DFT results

rock-salt InN (space group Fm-3m), +2.4% biaxial strain in the (001) plane, other dimensions held by GGA-PBEsol (remark: without LO-TO splitting) -> top optical phonon 286 cm⁻¹ [experiment: InN (F-43m): highest zone-centre phonon 457 cm⁻¹ (film, Raman scattering)]
PbO, freestanding sheet, uniaxial strain ε_xx = +0.5%, x ∥ shortest lattice vector by rev-vdW-DF2 (remark: without LO-TO splitting) -> top optical phonon 488 cm⁻¹
orthorhombic Hf2LaKO6 (space group Pmm2) by MACE-MPA-0 (machine-learned potential) (remark: without LO-TO splitting) -> top optical phonon 761 cm⁻¹
tetragonal Ti2ZrHfO8 (space group I-4) by GGA-PBE (remark: without LO-TO splitting) -> top optical phonon 751 cm⁻¹
trigonal Sn2CuAg (space group P-3m1) by SevenNet-0 (machine-learned potential) (remark: without LO-TO splitting) -> top optical phonon 210 cm⁻¹
hexagonal ordered W0.5Mo0.5N (space group P63/mmc) by GGA-PBEsol (remark: without LO-TO splitting) -> top optical phonon 586 cm⁻¹
orthorhombic V7TaN8 (space group Fmm2) by PET-OMat-S (machine-learned potential) (remark: without LO-TO splitting) -> top optical phonon 716 cm⁻¹
cubic In3Lu (space group Pm-3m), same cell size and shape as LaIn3 by r2SCAN meta-GGA (remark: without LO-TO splitting) -> top optical phonon 107 cm⁻¹
rocksalt TiN, under biaxial strain of +0.75% in the (001) plane by MEAM (force field) (remark: without LO-TO splitting) -> top optical phonon 480 cm⁻¹
tetragonal ordered Zn0.5Mg0.5 (space group P4/mmm) by GGA-PBEsol (remark: without LO-TO splitting) -> top optical phonon 222 cm⁻¹
SnSi5C6 (space group P3m1) by GFN1-xTB (tight binding) (remark: without LO-TO splitting) -> top optical phonon 866 cm⁻¹
rhombohedral SnAl2BaO6 (space group R32) by MACE-MPA-0 (machine-learned potential) (remark: without LO-TO splitting) -> top optical phonon 722 cm⁻¹
tetragonal SnZnLa6C2 (space group P4/mmm) by SevenNet-l3i5 (machine-learned potential) (remark: without LO-TO splitting) -> top optical phonon 338 cm⁻¹
cubic WO3 (space group Pm-3m), -1% uniaxial deformation along [001] by rev-vdW-DF2 (remark: without LO-TO splitting) -> top optical phonon 620 cm⁻¹
tetragonal VRuLa2O6 (space group P4/mmm) by MACE-MPA-0 (machine-learned potential) (remark: without LO-TO splitting) -> top optical phonon 639 cm⁻¹
TiAl (space group P-6m2), +1.6% biaxial strain in the (11-20) plane, other dimensions held by r2SCAN meta-GGA (remark: without LO-TO splitting) -> top optical phonon 330 cm⁻¹